Computed values

PET-OMAD-S (machine-learned potential) run on Ba2LuVO6 (barium lutetium vanadium oxide) [Fm-3m] finished: bulk modulus = 145 GPa
HSE run on Hf2N2Se [Immm] finished: computed smallest direct gap = 2.916 eV
r²SCAN+SOC run on Ta2Mo3C2N3 [P3m1] finished: density of states within about 0.2 eV of the Fermi level = 0.201 states/eV per atom
r²SCAN+rVV10 run on Nb4AlSiN2 [P-6m2] finished: computed band gap = 0.00 eV
WC run on RbNa2BN2 [I4/mmm] finished: mean electron mass = 0.39 electron masses
GGA-PBEsol run on TlTeS [P1], (001)-plane biaxial strain: +1.5% (remark: doubtful) finished: static permittivity = 52.5
rSCAN run on Ca2SSe [R-3m], (0001)-plane biaxial strain: +0.75% finished: energy relative to the unstrained cell = 0.842 meV/atom, mean in-plane stress, positive in tension = 0.804 GPa
r²SCAN+D4 run on gallium monosulfide (GaS) [R3m], (0001)-plane biaxial strain: -1.5% finished: volume = 21.2 Å³ per atom [experiment: unstrained GaS (P63/mmc): volume 21.57 Å³/atom (diffraction)]
r²SCAN+SOC run on NbWMoSi6 (niobium tungsten molybdenum silicide) [Fmm2] finished: energy of formation = -0.39 eV per atom
SevenNet-l3i5 (machine-learned potential) run on Be3Zn3S2Se4 [Cm] finished: lowest optical phonon at the zone centre (negative if imaginary) = 59.42 cm⁻¹
optB88-vdW run on PbSi4GeC4 [Cm] finished: density of states within about 0.2 eV of the Fermi level = 0.114 states/eV per atom
HSE run on ZnCN2 [R-3m], -0.8% biaxial strain in the (11-20) plane finished: computed band gap = 3.35 eV [experiment: unstrained ZnCN2 (I-42d): band gap 4.32 eV (indirect gap)]